DFT results

crystal & space group & case & method & remark & result & expt. \\
\hline
(10$\bar{1}$0) HfWN$_2$ surface & P$\bar{3}$m1 & thickness t = 10.1 Å & DFT (PBEsol) & - & work function 3.25 eV & - \\
(11$\bar{2}$0) HfZrTiN$_3$ surface & P3m1 & thickness t = 9.4 Å & DFT (PBEsol) & - & density of states within about 0.2 eV of the Fermi level 0.357 states/eV per atom & - \\
B2NP & P3m1 & (11-20) surface, 8.6 Å film & DFT (PBE) & - & calculated band gap 0.79 eV & - \\
chalcopyrite silver aluminum sulfide & - & tellurium substitutional on sulfur, 1/16 substitution & HSE06@PBE & - & calculated widest gap near the Fermi level 2.672 eV; calculated gap between filled and empty levels 2.672 eV & undoped AgAlS2 (I-42d): band gap 3.13 eV (single crystal, room-temperature gap) \\
MnFeGe$_4$ & I422 & - & DFT (PBE) & - & density of states within about 0.2 eV of the Fermi level 0.555 states/eV per atom; spin polarisation near the Fermi level -26.50 %; largest spin moment on one atom 1.534 μB & - \\
NaTlO$_2$ & R$\bar{3}$m & nitrogen substitutional on oxygen, 1/14 substitution & r2SCAN meta-GGA & - & lattice constant a 3.388 Å; lattice constant c 16.33 Å; mean distance from the doped site to its 6 nearest neighbours 2.431 Å; change in volume per atom 0.740 % & - \\
MnFeCl$_4$ & C2/m & isolated sheet, 1 layer thick & DFT-LDA & - & density of states within about 0.2 eV of the Fermi level 0.755 states/eV per atom; spin polarisation near the Fermi level -97.91 %; largest spin moment on one atom 4.482 μB & - \\
WSeTe & P6$_3$mc & - & rev-vdW-DF2 & - & hole mass (harmonic mean over directions) 1.023 m_e & - \\
TiSnS4 & Imma & (110) surface, 10.0 Å film & PET-OMat-S+D3(BJ) (machine-learned potential) & - & surface energy 0.53 J/m² & - \\
tetragonal diiron boride & I4/mcm & - & DFT (PBEsol) & - & density of states within about 0.2 eV of the Fermi level 0.826 states/eV per atom; spin polarisation near the Fermi level -11.89 %; largest spin moment on one atom 1.750 μB & ordered moment 1.9 μB (tetragonal CuAl2-type, for Fe) \\
antiperovskite Y$_3$TlC & Pm$\bar{3}$m & germanium substitutional on thallium, 1/8 substitution & DFT-LDA & doubtful: it includes the strain energy of another functional's geometry & substitution energy -0.36 eV & - \\
CaPbZr$_2$O$_6$ & Pmm2 & - & r2SCAN meta-GGA & doubtful & mean electron mass 0.86 electron masses & - \\
Cd$_4$Te$_3$S & P$\bar{4}$3m & - & Stillinger-Weber (force field) & - & bulk modulus 46 GPa & - \\
InGa$_3$Sb$_4$ & P$\bar{4}$3m & - & DFT (PBE) & - & calculated gap between filled and empty levels 0.000 eV & - \\
gray arsenic & R$\bar{3}$m & - & PBE+D3(BJ) & - & volume 21.0 Å³ per atom & volume 21.30 Å³/atom (4 K, diffraction) \\
SrPd$_2$Ge$_2$ & I4/mmm & neutral hydrogen interstitial, 25-atom host supercell, chemical potentials taken from the elemental phases & DFT (PBEsol) & - & defect formation energy 0.27 eV & - \\
BN (boron nitride) & Fmm2 & carbon substitutional on nitrogen, doped at 1 in 12, biaxially strained by +0.75% in the (010) plane & r2SCAN meta-GGA & - & net spin moment of the cell 1 μB; largest spin moment on one atom 0.314 μB & - \\
Sc2InAlO6 & R3 & - & DFT (PBE) & - & volume 11.4 Å³ per atom & - \\
demicheleite-(I) (bismuth sulfoiodide) & - & (010) face, thickness t = 4.2 Å & DFT (PBEsol) & - & surface energy 0.22 J/m² & - \\
Fe & I4/mmm & neutral Fe vacancy, 32-atom cell, from the pure elements & PET-OMat-S (machine-learned potential) & doubtful & defect formation energy 1.87 eV & Fe (bcc, Im-3m): vacancy formation energy 1.54 eV (paramagnetic) \\
GaBP$_2$ & P3m1 & - & revTPSS & doubtful & calculated widest gap near the Fermi level 0.378 eV; calculated gap between filled and empty levels 0.378 eV & - \\
(11$\bar{2}$0) Ge$_2$SiC surface & R3m & thickness t = 8.8 Å & DFT-LDA & - & surface energy 0.97 J/m² & - \\
Sb$_2$S$_3$ (antimony trisulfide) & R$\bar{3}$m & isolated sheet, N = 3 layers & r2SCAN+D4 & - & ionization potential 5.57 eV & - \\
VSi$_3$C$_4$ & P3m1 & boron substitutional on carbon (site 3 of 4), 1/16 substitution & DFT (PBEsol) & - & lattice constant a 3.121 Å; lattice constant c 10.20 Å; mean distance from the doped site to its 4 nearest neighbours 1.932 Å; change in volume per atom 0.996 % & - \\
hexagonal diamond silicon & P6$_3$/mmc & neutral monovacancy, 36-atom host supercell, chemical potentials taken from the elemental phases & DFT (PBE) & doubtful: it includes the strain energy of another functional's geometry & defect formation energy 3.25 eV & Si (Fd-3m): vacancy formation energy 4 eV (high-purity bulk, sealed in hydrogen atmosphere) \\
TbAl4 & Imma & - & r2SCAN meta-GGA & doubtful & density of states within about 0.4 eV of the Fermi level 0.754 states/eV per atom; spin polarisation near the Fermi level -64.55 % & - \\
GeP & - & neutral Ge vacancy (site 3 of 3) in a sheet, 36-atom cell & HSE06 hybrid DFT & doubtful & calculated widest gap near the Fermi level 0.617 eV & - \\
scheelite-type yttrium chromate(V) & - & (001) face, thickness t = 5.6 Å & DFT (PBEsol) & - & mean distance to the nearest neighbour 1.787 Å; distance between the film's outermost nuclei 4.560 Å; shortest distance between two atoms 1.673 Å & - \\
K$_2$La$_2$Zr$_3$SnO$_{12}$ & I4mm & - & r2SCAN+D3(BJ)-ATM & doubtful: the cell and its end members may not have kept one structure & energy of mixing from KLaSn2O6 and KLaZr2O6 in the P4/mmm structure -8.227 meV/atom & - \\
Cs$_2$Mg$_2$Br$_3$I$_3$ & P$\bar{6}$m2 & copper substitutional on magnesium, 1/6 substitution & DFT (PBEsol) & - & net spin moment of the cell 0.999 μB; largest spin moment on one atom 0.349 μB & - \\
MoAl12 & Im-3 & (001) surface, 7.5 Å film & DFT (PBEsol) & - & work function 4.12 eV & - \\
Ga$_3$AlAs$_4$ & Pm & neutral arsenic vacancy (site 2 of 4), periodic cell with 32 atoms & DFT (PBE) & - & mean outward shift of the defect site's first shell of neighbours -0.196 Å; largest shift of a host atom 0.554 Å & - \\